Simulation summary

GGA-PBE gives BiAlO$_3$ (R3m) an atomic volume of 11.5 Å^3/atom.

GGA-PBE predicts that ordered GaAs$_{0.75}$P$_{0.25}$ (P$\bar{4}$3m) (on the lattice of Al4As3P) has an average nearest-neighbor distance of 2.434 Å and a mean bond length between the Ga site and its 4 nearest neighbours of 2.457 Å.

GGA-PBEsol predicts that Na4O8SSe (F222) (-1.2% [100] uniaxial strain) has an E(ε) − E(0) of 0.368 meV/atom and a stress along the uniaxial loading direction (positive for tension) of -0.743 GPa.

PBEsol+U gives tetragonal strontium nickel tungstate (remark: not the ground state) a magnetic moment of 0.20 μ_B/atom.

GGA-PBEsol predicts that La-123 (LaBCO) (-0.8% biaxial strain in the (001) plane) has an E(ε) − E(0) of 1.695 meV/atom and a mean biaxial stress (tension positive) of -2.261 GPa.

PET-OMat-S (machine-learned potential) predicts that Co$_2$NiAl (Pmmm) has a formation energy from the elements of -0.17 eV atom⁻¹.

EAM (force field) gives ordered W$_{0.6}$Mo$_{0.4}$ (Fmmm) (+2% biaxial strain in the (001) plane, other dimensions held) an E(ε) − E(0) of 25.29 meV/atom and a mean biaxial stress (tension positive) of 12.16 GPa.

DFT-LDA gives Cr4OS3Cl4 (Pmm2) a formation energy from the elements of -1.15 eV atom⁻¹.

PET-OMAD-S (machine-learned potential) predicts that Sb2Ga2N3As (Cm) has an atomic volume of 18.9 Å^3/atom.

r2SCAN+D3(BJ) gives W4S3Se5 (P3m1) (+1% biaxial strain in the (0001) plane) an electron band mass of 0.40 mₑ.

GGA-PBEsol predicts that NiFe (R-3m) has a unit-cell parameter a of 2.472 Å, a unit-cell parameter c of 12.21 Å, a density of 8.829 g/cm3, an average nearest-neighbor distance of 2.472 Å, a distance from iron to the closest atom in its first coordination shell of 2.472 Å and a largest Fe–ligand distance in the first coordination shell of 2.485 Å. Experimentally, NiFe (tetrataenite, P4/mmm) has a density of 8.28 g/cm³.

PBE+D3(BJ) predicts that 2H-tungsten(IV) selenide (+3.6% biaxial strain in the (0001) plane, other dimensions held) (remark: without LO-TO splitting) has an ω$_{max}$(Γ) of 294 1/cm. When unstrained WSe2 (P63/mmc) is measured, the highest zone-centre phonon is 310 cm⁻¹ (resonant Raman scattering).

MACE-MPA-0 (machine-learned potential) gives B1 indium mononitride (+0.75% uniaxial strain along [001]) a lowest zone-center optical phonon frequency (negative if imaginary) of 176.5 1/cm.

GGA-PBE gives BaSrHf2O6 (P4/mmm) (+3% shear strain between [110] and [001]) (remark: doubtful) an orientationally averaged effective hole mass (harmonic average) of 1.271 mₑ.

r²SCAN predicts that RuMo2Si6 (P-3m1) (at 6 GPa) has a unit-cell parameter a of 3.612 Å, a unit-cell parameter c of 11.80 Å, a density of 5.747 g/cm3, an average nearest-neighbor distance of 2.433 Å, a distance from ruthenium to the closest atom in its first coordination shell of 2.406 Å and a largest Ru–ligand distance in the first coordination shell of 2.427 Å.

MACE-MPA-0+D3(BJ) (machine-learned potential) gives BiSb$_3$SeTe$_5$ (R3m) an atomic volume of 31.2 Å^3/atom.

GGA-PBE gives PbSi$_2$CGe$_2$ (P3m1) a density of electronic states g(E) within roughly 0.2 eV on either side of the Fermi level of 0.306 states/eV per atom.

GGA-PBEsol predicts that CrB-type nickel monoboride (+0.75% uniaxial strain along [001]) has a lowest zone-center optical phonon frequency (negative if imaginary) of 204.7 1/cm.

GGA-PBE predicts that MgCdSSe (P3m1) (remark: without LO-TO splitting) has an ω$_{max}$(Γ) of 292 1/cm.

MACE-MPA-0 (machine-learned potential) gives TaCrC$_2$ (R$\bar{3}$m) a bulk modulus B of 279 GPa.

r²SCAN predicts that Ga$_2$NP (P3m1) has a formation energy from the elements of -0.29 eV atom⁻¹.

PBEsol+D3 predicts that In$_3$PAsSb (Imm2) (+0.75% biaxial strain in the (001) plane) has an E(ε) − E(0) of 0.733 meV/atom and a mean biaxial stress (tension positive) of 0.522 GPa.

DFT-LDA gives palladium an elastic stiffness c44 of 86.98 GPa, a Poisson's ratio (Voigt–Reuss–Hill average) of 0.380, a longitudinal sound speed in the polycrystalline material of 4.945 km/s, a transverse sound velocity v$_t$ of the polycrystalline aggregate of 2.174 km/s and a Debye temperature Θ$_D$ from the average sound velocity of 302.0 K. Experiment gives it a C44 of 70.77 GPa (single crystal, 220 K), a Poisson's ratio of 0.39 (polycrystal, 295 K), a longitudinal speed of sound of 4540 m/s (fcc, 293 K), a transverse speed of sound of 1900 m/s (fcc) and a Debye temperature of 270 K (fcc).

MEAM (force field) gives FeCo$_3$ (Cmmm) (+2.4% biaxial strain in the (001) plane, other dimensions held) an E(ε) − E(0) of 17.87 meV/atom and a mean biaxial stress (tension positive) of 10.67 GPa.

GGA-PBEsol gives Fe$_2$CoNi (P4/mmm) (+4.5% shear strain between [001] and [100]) (remark: doubtful) a magnetic moment of 1.94 μ_B/atom.

PET-OMat-S (machine-learned potential) gives half-Heusler niobium iron antimonide (+3% uniaxial strain along [001]) an atomic volume of 18.0 Å^3/atom.

GGA-PBE gives ordered InSb$_{0.5}$As$_{0.5}$ (P3m1) a density of 5.361 g/cm3, an average nearest-neighbor distance of 2.745 Å, a unit-cell parameter a of 4.528 Å, a unit-cell parameter c of 14.87 Å and a mean bond length between the Sb site and its 4 nearest neighbours of 2.834 Å.

GGA-PBEsol predicts that CsCl-type ScRu (at 4 GPa) has an atomic volume of 15.5 Å^3/atom. In experiments on ScRu (Pm-3m) at ambient pressure, the volume is 16.43 Å³/atom (diffraction).

GGA-PBE gives BST 50/50 (P4/mmm) (-0.75% uniaxial strain along [001]) (remark: without LO-TO splitting) an ω$_{max}$(Γ) of 705 1/cm.

GGA-PBE predicts that La$_2$Ni$_3$Si$_6$ (Cmcm) has a formation energy from the elements of -0.56 eV atom⁻¹.

SevenNet-l3i5 (machine-learned potential) gives Ba2TaTiO6 (Fm-3m) (remark: without LO-TO splitting) an ω$_{max}$(Γ) of 661 1/cm.

AM05 gives CSiO4 (F-43m) a lowest zone-center optical phonon frequency (negative if imaginary) of -219.9 1/cm.